Computed values

DFT-LDA run on Lu3 Mg1 O1 [Pm-3m] (remark: without LO-TO splitting) finished: highest zone-center phonon frequency = 405 cm⁻¹
DFT (PBEsol) run on Ni2 Sb2 Sr1 [P-3m1] (remark: without LO-TO splitting) finished: highest zone-center phonon frequency = 231 cm⁻¹
r2SCAN meta-GGA run on Pd3Si2 [R-3m] (remark: without LO-TO splitting) finished: highest zone-center phonon frequency = 383 cm⁻¹
r2SCAN meta-GGA run on α-quartz GeO2, +6.75% shear strain between [1-100] and [11-20] (remark: without LO-TO splitting) finished: highest zone-center phonon frequency = 946 cm⁻¹ [measured: unstrained GeO2 (P3121): highest zone-centre phonon 960 cm⁻¹ (Raman)]
PET-MAD-S 1.6 (machine-learned potential) run on tetragonal Ru2Ge3, at 3 GPa (remark: without LO-TO splitting) finished: highest zone-center phonon frequency = 324 cm⁻¹
HSEsol+SOC run on Al2 Mo1 Pt1 [P4/mmm], -3% biaxial strain in the (001) plane, other dimensions held (remark: without LO-TO splitting) finished: highest zone-center phonon frequency = 396 cm⁻¹
DFT (PBEsol) run on Ti2Ge3C5 [P3m1] (remark: without LO-TO splitting) finished: highest zone-center phonon frequency = 741 cm⁻¹
PET-OMat-S+D3(BJ) (machine-learned potential) run on Hf3Zr2S6Se4 [P3m1] (remark: without LO-TO splitting) finished: highest zone-center phonon frequency = 341 cm⁻¹
HSE06 hybrid DFT run on Al1 Ga2 Sr4 [R-3m] (remark: without LO-TO splitting) finished: highest zone-center phonon frequency = 179 cm⁻¹
DFT (PBEsol) run on Ag1 B1 Ti1 [Cmcm] (remark: without LO-TO splitting) finished: highest zone-center phonon frequency = 850 cm⁻¹
PET-OMat-S (machine-learned potential) run on InScCu2O2Te2 [P4mm], at 5 GPa (remark: without LO-TO splitting) finished: highest zone-center phonon frequency = 515 cm⁻¹
optPBE-vdW run on Al1 As2 Ga3 Sb2 [P3m1], -3% biaxial strain in the (11-20) plane, other dimensions held (remark: without LO-TO splitting) finished: highest zone-center phonon frequency = 359 cm⁻¹
DFT (PBEsol) run on Hg7 S5 Te2 [R3m] (remark: without LO-TO splitting) finished: highest zone-center phonon frequency = 274 cm⁻¹
r2SCAN+D3(BJ) run on Te2 Ti1 [P6_3mc], +4.5% biaxial strain in the (0001) plane, other dimensions held (remark: without LO-TO splitting) finished: highest zone-center phonon frequency = 251 cm⁻¹
HSE06 hybrid DFT run on Ge1 Mg1 O6 Y2 [R-3] (remark: without LO-TO splitting) finished: highest zone-center phonon frequency = 740 cm⁻¹
r2SCAN meta-GGA run on Na2 Ni1 O4 Zn1 [P2/m], -2.4% uniaxial strain along [100] (remark: without LO-TO splitting) finished: highest zone-center phonon frequency = 560 cm⁻¹
DFT (PBEsol) run on Al2 Cs2 P2 S1 [C2/m], -1% biaxial strain in the (001) plane (remark: without LO-TO splitting) finished: highest zone-center phonon frequency = 444 cm⁻¹
rVV10 run on W2SnS3Se3 [Cm], +1.6% biaxial strain in the (001) plane, other dimensions held (remark: without LO-TO splitting) finished: highest zone-center phonon frequency = 356 cm⁻¹
PET-OMAD-S (machine-learned potential) run on Co1 Hf1 Ni1 Si3 [R3m] (remark: without LO-TO splitting) finished: highest zone-center phonon frequency = 346 cm⁻¹
WC run on Pd3 Zn1 [Pm-3m], -1.5% biaxial strain in the (001) plane (remark: without LO-TO splitting) finished: highest zone-center phonon frequency = 236 cm⁻¹
DFT (PBEsol) run on Br1 Cl4 Cs2 I1 S1 [I4mm] (remark: without LO-TO splitting) finished: highest zone-center phonon frequency = 326 cm⁻¹
GFN1-xTB (tight binding) run on SnGe5Si2 [Cmm2], +3% biaxial strain in the (001) plane (remark: without LO-TO splitting) finished: highest zone-center phonon frequency = 320 cm⁻¹
DFT (PBEsol) run on Ac1 F6 Ga1 [R-3m] (remark: without LO-TO splitting) finished: highest zone-center phonon frequency = 570 cm⁻¹
DFT (PBEsol) run on Ir5RhSi4 [C2/m], +3.6% biaxial strain in the (001) plane (remark: without LO-TO splitting) finished: highest zone-center phonon frequency = 440 cm⁻¹
HISS run on K3Ta2BiO9 [P-3m1], +0.75% biaxial strain in the (0001) plane (remark: without LO-TO splitting) finished: highest zone-center phonon frequency = 917 cm⁻¹
SevenNet-l3i5 (machine-learned potential) run on N4 Nb2 Ti1 Zr1 [Pmmm] (remark: without LO-TO splitting) finished: highest zone-center phonon frequency = 550 cm⁻¹
SG4 run on La1 Pt4 Zn1 [P-6m2] (remark: without LO-TO splitting) finished: highest zone-center phonon frequency = 236 cm⁻¹
DFT (PBEsol) run on Os3As2 [P-3m1], +3% shear strain between [0001] and [11-20] (remark: without LO-TO splitting) finished: highest zone-center phonon frequency = 280 cm⁻¹
r2SCAN meta-GGA run on CsRbInGaO4 [I-4], at 9 GPa (remark: without LO-TO splitting) finished: highest zone-center phonon frequency = 778 cm⁻¹
DFT (PBEsol) run on Mo1 Nb2 Rh1 [Fm-3m] (remark: without LO-TO splitting) finished: highest zone-center phonon frequency = 219 cm⁻¹
MACE-MPA-0+D3(BJ) (machine-learned potential) run on CuInSTe [I212121] (remark: without LO-TO splitting) finished: highest zone-center phonon frequency = 275 cm⁻¹
r2SCAN meta-GGA run on β-HgS, +3% biaxial strain in the (001) plane, other dimensions held (remark: without LO-TO splitting) finished: highest zone-center phonon frequency = 135 cm⁻¹ [measured: HgS (F-43m): highest zone-centre phonon 177 cm⁻¹ (film, optical spectra)]